Simulation summary

Sr₂CuO₂Cl₂ (strontium copper oxychloride) [I4/mmm, tetragonal] | HSEsol | V/N 17 Å³/atom [observed: volume 17.63 Å³/atom (diffraction)]
LiBaF₃ (lithium barium fluoride) [Pm-3m, cubic] | r2SCAN+D3 | V/N 12 Å³/atom
Er₂CdS₄ [Fd-3m, cubic] | optB88-vdW | V/N 25 Å³/atom [observed: volume 24.42 Å³/atom (diffraction)]
Ca2MgSi2O7 [P-421m] | optB88-vdW | V/N 13 Å³/atom [observed: volume 12.82 Å³/atom (348 K, diffraction)]
Sn2P2S6 [Pc] | revPBE (remark: it relaxed far from the starting structure) | V/N 39 Å³/atom [observed: volume 22.86 Å³/atom (diffraction)]
D022 niobium trialuminide | RPBE | V/N 16 Å³/atom
B2 RhGa | DFT (PBEsol) | V/N 13 Å³/atom [observed: volume 13.55 Å³/atom (diffraction)]
NaBrO3 [P213] | vdW-DF2 | V/N 16 Å³/atom [observed: volume 15.09 Å³/atom (diffraction)]
chalcopyrite copper iron sulfide | AM05 | V/N 17 Å³/atom [observed: volume 18.22 Å³/atom (diffraction)]
Ag₇PbP₃S₁₂ [P2₁/c, monoclinic] | DFT (r2SCAN) | V/N 22 Å³/atom [observed: volume 21.37 Å³/atom (293 K, diffraction)]
CeN (cerium nitride) [Fm-3m, cubic] | PET-OMATPES (a learned potential that was trained on r2SCAN), at its own relaxed structure and not DFT's | V/N 16 Å³/atom [observed: volume 15.73 Å³/atom (diffraction)]
Na2Zn3(SeO3)4 [C2/c] | MS2 | V/N 14 Å³/atom [observed: volume 14.16 Å³/atom (293 K, diffraction)]